Task: estimate the r²SCAN+U result for Sr2NiTaO6 in Fm-3m (remark: the magnetic order is undecided).
Answer: largest atomic magnetic moment 1.24 μ_B, saturation magnetization 0.10 T, abs((N_↑ − N_↓)/(N_↑ + N_↓)) at EF 100 % and E(lowest non-FM order) − E(FM) 0.4 meV per magnetic atom

Q: What does r²SCAN+U give for MnFe₂GeO₆ in R3?
A: The largest atomic magnetic moment is 4.10 μ_B, the saturation magnetization is 0.57 T and the E(lowest non-FM order) − E(FM) is -151 meV per magnetic atom.

Task: estimate the r²SCAN+U result for SrFe2(SeO3)4 in P2/m.
Answer: largest atomic magnetic moment 4.02 μ_B, saturation magnetization 0.00 T and E(lowest non-FM order) − E(FM) -11 meV per magnetic atom

Q: What does GGA-PBE give for CsFeCrO4 in I-4?
A: The largest atomic magnetic moment is 3.10 μ_B, the saturation magnetization is 0.25 T, the abs((N_↑ − N_↓)/(N_↑ + N_↓)) at EF is 100 % and the E(lowest non-FM order) − E(FM) is 62 meV per magnetic atom.

Task: estimate the HSE result for TlYbF₃ in Pm3̄m.
Answer: largest atomic magnetic moment 0.10 μ_B and saturation magnetization 0.01 T

Task: estimate the r²SCAN+U result for MnCrO₄ (manganese chromate) in Imma (remark: the magnetic order is undecided).
Answer: largest atomic magnetic moment 2.73 μ_B, saturation magnetization 0.87 T, abs((N_↑ − N_↓)/(N_↑ + N_↓)) at EF 100 % and E(lowest non-FM order) − E(FM) 3.6 meV per magnetic atom
Measurements on Mn0.5Cr0.5O2 (alloy, orthorhombically distorted rutile, CaCl2 type, Pnnm) find a saturation moment per atom of 0.107 μB.

Q: What does r²SCAN give for Cs2NaGdCl6 in Fm-3m (remark: the magnetic order is undecided)?
A: The largest atomic magnetic moment is 6.94 μ_B, the saturation magnetization is 0.26 T and the E(lowest non-FM order) − E(FM) is 0.0 meV per magnetic atom.

Q: What does GGA-PBE give for RbTiSe₂ in R3̄m?
A: The largest atomic magnetic moment is 0.81 μ_B, the saturation magnetization is 0.00 T, the abs((N_↑ − N_↓)/(N_↑ + N_↓)) at EF is 0.0 % and the E(lowest non-FM order) − E(FM) is -1.2 meV per magnetic atom.

Q: What does GGA-PBE give for Cs₅GdS₄ in P4̄m2?
A: The largest atomic magnetic moment is 6.91 μ_B, the saturation magnetization is 0.18 T and the E(lowest non-FM order) − E(FM) is 0.0 meV per magnetic atom.

Q: What does r²SCAN give for FeRh₃ in I4/mmm?
A: The largest atomic magnetic moment is 3.33 μ_B, the saturation magnetization is 0.00 T, the abs((N_↑ − N_↓)/(N_↑ + N_↓)) at EF is 0.0 % and the E(lowest non-FM order) − E(FM) is -37 meV per magnetic atom.

Q: What does r²SCAN give for CaFeAs in Pnma (remark: the magnetic order is undecided)?
A: The largest atomic magnetic moment is 2.98 μ_B, the saturation magnetization is 0.59 T, the abs((N_↑ − N_↓)/(N_↑ + N_↓)) at EF is 98 % and the E(lowest non-FM order) − E(FM) is 3.3 meV per magnetic atom.

Q: What does r²SCAN give for Sr₃NiIrO₆ in R3̄c (remark: the magnetic order is undecided)?
A: The largest atomic magnetic moment is 1.64 μ_B and the saturation magnetization is 0.24 T.
Experiment gives it an ordered moment of 1.5 μB (rhombohedral chain structure (K4CdCl6-type), for Ni, 2 K, neutron powder diffraction).

Task: estimate the r²SCAN result for NaCuZnF₆ in R3̄.
Answer: largest atomic magnetic moment 1.21 μ_B, saturation magnetization 0.00 T and E(lowest non-FM order) − E(FM) -17 meV per magnetic atom

Q: What does r²SCAN+U give for CaFeO₃ (calcium ferrate(IV)) in Pnma?
A: The largest atomic magnetic moment is 3.65 μ_B and the E(lowest non-FM order) − E(FM) is 14.6 meV per magnetic atom.
When CaFeO3 (Pnma) is measured, the ordered moment is 3.5 μB (for Fe, the larger of two Fe moments, in a spiral model, at 15 K, by neutron diffraction, on a powder).

Task: estimate the r²SCAN result for CuNiGa₄S₈ in P1.
Answer: largest atomic magnetic moment 1.38 μ_B and E(lowest non-FM order) − E(FM) -23.5 meV per magnetic atom

Task: estimate the r²SCAN+U result for Ni₂V₄O₁₃ in P1̄ (remark: the magnetic order is undecided).
Answer: largest atomic magnetic moment 1.13 μ_B, saturation magnetization 0.09 T and E(lowest non-FM order) − E(FM) 0.1 meV per magnetic atom

Q: What does r²SCAN give for Cu₂Mn₂GeS₅ in C2?
A: The largest atomic magnetic moment is 4.03 μ_B, the saturation magnetization is 0.00 T and the E(lowest non-FM order) − E(FM) is -102 meV per magnetic atom.

Task: estimate the r²SCAN+rVV10 result for Ba4Fe2Te4I5 in I4/m.
Answer: largest atomic magnetic moment 3.26 μ_B and saturation magnetization 0.00 T

Q: What does r²SCAN+rVV10 give for 1T-niobium ditelluride?
A: The largest atomic magnetic moment is 0.27 μ_B, the saturation magnetization is 0.00 T, the abs((N_↑ − N_↓)/(N_↑ + N_↓)) at EF is 0.0 % and the E(lowest non-FM order) − E(FM) is -1 meV per magnetic atom.

Task: estimate the r²SCAN result for Mn₄VS₈ in F4̄3m.
Answer: largest atomic magnetic moment 3.63 μ_B, saturation magnetization 0.80 T, abs((N_↑ − N_↓)/(N_↑ + N_↓)) at EF 100 % and E(lowest non-FM order) − E(FM) 56 meV per magnetic atom

Task: estimate the r²SCAN result for B-type gadolinium oxide (remark: the magnetic order is undecided).
Answer: largest atomic magnetic moment 6.85 μ_B, saturation magnetization 0.00 T and E(lowest non-FM order) − E(FM) -4.2 meV per magnetic atom

Q: What does r²SCAN give for Pb2CoTeO6 in C2/m?
A: The largest atomic magnetic moment is 2.54 μ_B, the saturation magnetization is 0.00 T and the E(lowest non-FM order) − E(FM) is -22 meV per magnetic atom.
As measured, Pb2CoTeO6 (monoclinic ordered double perovskite, P21/c) has an ordered moment of 2.43 μB (for Co, 5 K, neutron powder diffraction).

Q: What does GGA-PBEsol give for Ba₃MnSbF₅ in P4/nmm?
A: The largest atomic magnetic moment is 3.60 μ_B and the saturation magnetization is 0.00 T.

Task: estimate the r²SCAN result for Nb4MoFeB2 in I4/mcm.
Answer: largest atomic magnetic moment 1.89 μ_B, saturation magnetization 0.00 T, abs((N_↑ − N_↓)/(N_↑ + N_↓)) at EF 0.0 % and E(lowest non-FM order) − E(FM) -26 meV per magnetic atom